NaLaTi2O6 [R3] by DFT-HSE06 (remark: doubtful: it includes the strain energy of another functional's geometry) → formation energy -3.2 eV/atom
chalcopyrite AgAlSe2 [I-42d], +0.8% uniaxial strain along [110] by LMBJ → calculated band gap 2.4 eV [experiment: unstrained AgAlSe2 (I-42d): band gap 2.7 eV (powder, diffuse reflectance)]
tetragonal scheelite BiVO4 [I41/a], +1.6% biaxial strain in the (001) plane by TASK → electron effective mass 1.25 m_e
HfZr [P-6m2], +3% biaxial strain in the (0001) plane, other dimensions held by rSCAN → density of states within about 0.2 eV of the Fermi level 0.787 states/eV per atom, mean Fermi velocity 3.825 10⁵ m/s, energy relative to the unstrained cell 28.88 meV/atom, mean in-plane stress, positive in tension 6.492 GPa